Calculated properties

At the PET-OMAD-S+D3(BJ) (machine-learned potential) level, Na3InI2Cl4 [P-1] shows a V/N of 27.4 Å³/atom.
At the LDA level, Mo2RhIr [Pmmm] shows a V/N of 14.2 Å³/atom.
At the r2SCAN level, Co4NbV3 [I4/mmm] shows a V/N of 12.0 Å³/atom.
At the LDA level, SrGeV2O8 [C2/m] shows a V/N of 13.3 Å³/atom.
In experiments on Nb5Ni (Fd-3m), the volume is 16.44 Å³/atom (diffraction). According to HSEsol, Nb5Ni [P4/mmm] has a V/N of 16.2 Å³/atom.
According to PBEsol, Ag2CdGeSe2Te2 [C2] (-1% [010] uniaxial strain) has a V/N of 28.2 Å³/atom.
According to PBEsol, NbRhNi [I4mm] has a V/N of 13.9 Å³/atom.
In experiments on unstrained Ti2Ni (Fd-3m), the volume is 15.11 Å³/atom (diffraction). At the r²SCAN+rVV10 level, Ti2Ni [I4/mmm] (+2.4% biaxial strain in the (001) plane) shows a V/N of 14.6 Å³/atom.
According to HSE06, Cd4Se2STe [Pm] has a V/N of 29.6 Å³/atom.
At the PBEsol level, Cd4STe3 [Pmn21] shows a V/N of 31.5 Å³/atom.
At the WC level, GaAl3Sb2As2 [Pmm2] shows a V/N of 25.9 Å³/atom.
At the SCAN+rVV10 level, YHf2N3 [P-3m1] shows a V/N of 12.2 Å³/atom.
Experimentally, Pt2CdZn (P4/mmm) has a volume of 15.22 Å³/atom (diffraction). At the SCAN level, Pt2CdZn [Pmmm] shows a V/N of 15.3 Å³/atom.
At the rev-vdW-DF2 level, W2CSe2 [R-3m] shows a V/N of 17.1 Å³/atom.
At the r²SCAN+D3(BJ) level, Sr4SSe3 [Pmmm] shows a V/N of 29.5 Å³/atom.
When ZnAl2Se4 (I-4) is measured, the volume is 23.58 Å³/atom (diffraction). According to LDA, ZnAl2Se4 [P-42m] has a V/N of 22.6 Å³/atom.
According to PET-OMAD-S (machine-learned potential), BaY2O4 [Fd-3m] (ε_biax = +2.25% in the (110) plane) has a V/N of 17.7 Å³/atom.
At the HSEsol level, Ba2ScO4 [I4/mmm] shows a V/N of 15.9 Å³/atom.
At the r2SCAN level, TiAuAl [F-43m] shows a V/N of 18.6 Å³/atom.
At the HSE06 level, RbCu3SSe [P3m1] shows a V/N of 27.8 Å³/atom.
According to LDA, AuTlBr4 [C2/m] (-2.25% biaxial strain in the (010) plane) has a V/N of 28.5 Å³/atom.
Measurements on unstrained InN (P63mc) find a volume of 15.39 Å³/atom (diffraction). At the PBEsol+D3 level, rock-salt InN (+3% [110] uniaxial strain) shows a V/N of 12.5 Å³/atom.
According to PBEsol, In2AlP2As [I-4m2] (ε_biax = -0.8% in the (001) plane) has a V/N of 24.3 Å³/atom.
At the PBEsol level, SnS2 [I-42d] shows a V/N of 27.7 Å³/atom.